Simulation summary

Compound; Space group; System; Method; Remark; Result; measured
HfZrTaSi6; P2, No. 3; neutral Hf_Ta, 36-atom cell; DFT (PBEsol); -; DOS within ~0.4 eV of E_F 0.310 states/eV per atom; -
IrCuB; Fdd2, No. 43; -; DFT (PBEsol); -; "a 8.604 Å; unit cell dimension b 9.849 Å; cell length c 6.507 Å"; a = 8.728, b = 9.963, c = 6.483 Å (diffraction, on the paper's own axes)
Cs3H2F; P-3m1, No. 164; neutral Va_F, 24-atom cell; DFT (r2SCAN); -; "total spin moment per cell 1 μB; largest single-site spin moment (m_max) 0.024 μB"; -
TaNb3Ir8; P1; -; PET-OMat-S (machine-learned potential); -; volume 15.6 Å³ per atom; -
germanium disulfide (GeS2); I-42d, No. 122; Rh_Ge, 1 in 10; MS-B86bl; -; "total spin moment per cell 0.999 μB; largest single-site spin moment (m_max) 0.478 μB"; -
RhPt3; Fmmm; -; r²SCAN+SOC; -; DOS within ~0.4 eV of E_F 1.458 states/eV per atom; -
W3ReSSe7; P1; Sc substituting for W (next to 2 S and 4 Se), 1 in 6; r²SCAN+D3(BJ); -; DOS within ~0.4 eV of E_F 0.379 states/eV per atom; -
Sb3Se2S; P1; -; PET-MAD-S 1.6 (machine-learned potential); doubtful: it includes the strain energy of another functional's geometry; energy relative to the composition-weighted average of SbSe and SbS in their Imm2 forms 2.405 meV atom⁻¹; -
Pb2CdI6; P-31m, No. 162; 2D sheet, 1 layer; PBEsol+D3(BJ); -; E_vac − E_CBM 3.80 eV; -
Sn3Sb6Te11Se; Cm, No. 8; -; rev-vdW-DF2; -; heat of formation -0.18 eV atom⁻¹; -
hcp aluminum; -; Au_Al, 1 in 36; hybrid DFT (HSE06); doubtful: it includes the strain energy of another functional's geometry; substitution energy -0.32 eV; -
Mg2ScSn3; Cmmm, No. 65; -; DFT-LDA; doubtful: it includes the strain energy of another functional's geometry; heat of formation -0.36 eV atom⁻¹; -